{"compound": "In4BaTe7", "space_group": "Pmn21", "method": "HSE", "calculated band gap [eV]": 1.57}
{"compound": "Al3GaN4", "space_group": "P-4m2", "experimental value": "Al0.75Ga0.25N (alloy, wurtzite, P63mc): band gap = 5.25 eV (film, 300 K, deep-UV photoluminescence)", "method": "HSE", "calculated band gap [eV]": 4.45}
{"compound": "Al2SeS2", "space_group": "P3m1", "method": "HSE06+D3", "calculated band gap [eV]": 1.74}
{"compound": "InLuN2", "space_group": "R-3m", "method": "r²SCAN+rVV10", "calculated band gap [eV]": 1.90}
{"compound": "In3Rh4Sb3Te6", "space_group": "R3", "method": "r²SCAN+rVV10", "calculated band gap [eV]": 0.18}
{"compound": "cuprous azide", "space_group": "I41/amd", "experimental value": "CuN3 (I41/a): band gap = 4.17 eV", "method": "HSE", "calculated band gap [eV]": 2.04}
{"compound": "HgLi2SiSe4", "space_group": "Pmn21", "method": "HSE", "calculated band gap [eV]": 2.40}
{"compound": "LiCuO", "space_group": "I4/mmm", "method": "HSE", "calculated band gap [eV]": 2.29}